Computed values

crystal & space group & system & theory & κ$_{L}$,c(300 K) from DFT (r2SCAN) + phonon BTE [W/(m·K)] & measured \\
\hline
monoclinic PbSnS$_{2}$ & #11 & temperature: 300 & r2SCAN+rVV10 & 1.75 & PbSnS2 (alloy, Pnma): thermal conductivity 0.4 W/(m K) (95% dense, 295 K, laser flash) \\